formula & space group & system & theory & calculated energy gap [eV] & experiment \\
\hline
Li2CN2 & I4/mmm & -1% uniaxial strain along [001] & GGA-PBEsol & 3.6 & - \\
MgZnO2 & P-4m2 & - & GGA-PBE & 1.7 & MgZnO2 (alloy, P63mc): band gap 4.5 eV (film) \\
2H-SnS2 & P-3m1 & - & HSE06@PBE & 2.0 & band gap 2.2 eV (CdI2 type, berndtite) \\
fluorite-type SrCl$_{2}$ & - & - & GW (G0W0 from LDA) & 7.7 & band gap 7.5 eV \\